Simulation summary

At the r2SCAN+D3(BJ) level, rhombohedral Bi2Se3 (#166) (uniaxial [0001] strain of -1.5%) shows a unit cell dimension a of 4.154 Å, a c of 28.83 Å, a ρ_calc of 7.570 g/cm3, a nearest-neighbor distance averaged over all atoms of 2.895 Å, a shortest Bi–neighbor distance in the first coordination shell of 2.851 Å and a maximum distance from Bi to its first-shell neighbors of 3.072 Å. Experimentally, unstrained Bi2Se3 (R-3m) has a = 4.14, c = 28.59 Å and a density of 7.51 g/cm³ (298 K).

According to optB86b-vdW, Li2CaSiS4 (#121) has a V/N of 19.1 Å^3/atom.

According to DFT-HSE06, BaMg2SbBi (#156) has a computed band gap Eg of 1.30 eV.

At the DFT-PBEsol level, LaLuAg2Cu2Zn6 (#44) (+1.6% equibiaxial strain in (010)) (remark: without LO-TO splitting) shows a highest optical phonon frequency at Γ of 237 cm⁻¹.

At the DFT-HSE06 level, GeClF (Pnma) shows a computed band gap Eg of 3.90 eV.

At the r2SCAN+rVV10 level, ScNiPdIn (#216) shows a formation energy from the elements of -0.66 eV/atom.

According to DFT-r2SCAN, MgHgPb2P4 (#82) has a formation energy from the elements of -0.03 eV/atom.

According to DFT-r2SCAN, delafossite AgAlO2 (#166) (+0.8% equibiaxial strain in (0001)) (remark: without LO-TO splitting) has a highest optical phonon frequency at Γ of 707 cm⁻¹. In experiments on unstrained AgAlO2 (3-layer polytype, R-3m), the highest zone-centre phonon is 711 cm⁻¹ (powder, Raman).

At the SCAN level, La2ScAu (#99) (remark: doubtful: it relaxed to a cell whose proportions differ from the given one's by over 8%) shows a density of states within about 0.2 eV of the Fermi energy of 1.250 states/eV per atom and a mean Fermi speed of 2.864 10⁵ m/s.

According to B3LYP, Si3Ge2Sn (#119) (uniaxial [001] strain of +1.2%) has a computed band gap Eg of 1.38 eV.

According to DFT-r2SCAN, BiAlPAs (#115) (keeping the TlAlPAs lattice) has a minimum optical phonon frequency ω_min at the Γ point (imaginary modes negative) of -94.48 cm⁻¹.

According to DFT (LDA), Mg2Pb5S4Se3 (R3m) (remark: doubtful: it includes the strain energy of another functional's geometry) has a formation energy from the elements of -0.80 eV/atom.

At the DFT-HSE06 level, Pd2Cl5F3 (#8) (-1.2% equibiaxial strain in (001)) shows a computed band gap Eg of 1.25 eV.

According to vdW-DF-C09, CdNbIr2 (P4/mmm) has a V/N of 16.2 Å^3/atom.

At the r2SCAN+SOC level, VCuPd2 (#123) (remark: doubtful: the cell and its end members may not have kept one structure) shows an E_mix (ref. VCu3 and VPd3, both P4/mmm) of -67.17 meV atom⁻¹.

According to DFT-r2SCAN, Ta3Sn (#63) has a V/N of 18.7 Å^3/atom. Measurements on Ta3Sn (Pm-3n) find a volume of 18.36 Å³/atom (diffraction).

According to DFT-PBEsol, CdZn3Se3Te (#160) has a CBM effective mass of 0.08 m_e.

At the r2SCAN+D4 level, cubic perovskite RbMgCl3 (-1% equibiaxial strain in (110)) shows a total (electronic + ionic) dielectric constant of 7.9.

According to DFT-PBEsol, Be3ZnS3Se (R3m) has a minimum optical phonon frequency ω_min at the Γ point (imaginary modes negative) of 67.11 cm⁻¹, an average high-frequency dielectric constant of 5.842, a lattice thermal conductivity perpendicular to the c axis at 300 K of 32.02 W/m-K, an isotropically averaged refractive index n(λ → ∞) of 2.417 and a birefringence n∥ − n⊥ relative to the optic axis of 0.022.

According to DFT-r2SCAN, CaTiPt2Sn (#119) (keeping the CaTiPt2Al lattice) has a density of states within about 0.2 eV of the Fermi energy of 0.642 states/eV per atom.

At the DFT-r2SCAN level, cubic spinel Zn2GeO4 shows a minimum optical phonon frequency ω_min at the Γ point (imaginary modes negative) of 104.0 cm⁻¹, a direction-averaged lattice contribution to the thermal conductivity at 300 K of 11.44 W/m-K and an average lattice thermal conductivity of the isotopically pure crystal at 300 K of 11.71 W/m-K.

According to DFT-r2SCAN, Al2B2P3As (P3m1) has a V/N of 16.5 Å^3/atom.

At the rVV10 level, Hg2AsI2 (#2) (at 6 GPa) shows a minimum optical phonon frequency ω_min at the Γ point (imaginary modes negative) of 26.58 cm⁻¹.

According to DFT-r2SCAN, CuNb2Sb3 (#115) has a density of states within about 0.2 eV of the Fermi energy of 0.543 states/eV per atom.

According to DFT-HSE06, MoNi3 (R-3m) (remark: doubtful: the cell isn't fully relaxed) has a computed band gap Eg of 0.00 eV.

According to DFT-HSE06, CaC2-type BaO2 has a computed band gap Eg of 3.82 eV.

At the DFT (LDA) level, Ba3Sc4O9 (#166) shows a formation energy from the elements of -3.85 eV/atom.

At the DFT-r2SCAN level, Li3SbSeS3 (#8) (remark: doubtful) shows a harmonic mean of the directional hole effective masses of 1.699 m_e.

At the DFT (LDA) level, SrAg2PbCl6 (#148) shows a V/N of 25.6 Å^3/atom.

At the r2SCAN-L level, Ti3NiPd2Ge3 (#38) shows a V/N of 15.1 Å^3/atom.

At the DFT-r2SCAN level, ZrCu2Ni2Ga (#44) shows a formation energy from the elements of -0.30 eV/atom.

According to DFT-HSE06, LiRuF6 (P312) (+2% biaxial strain in the (11-20) plane) has an out-of-plane strain ε⊥ for the (11-20) orientation of -1.070 %.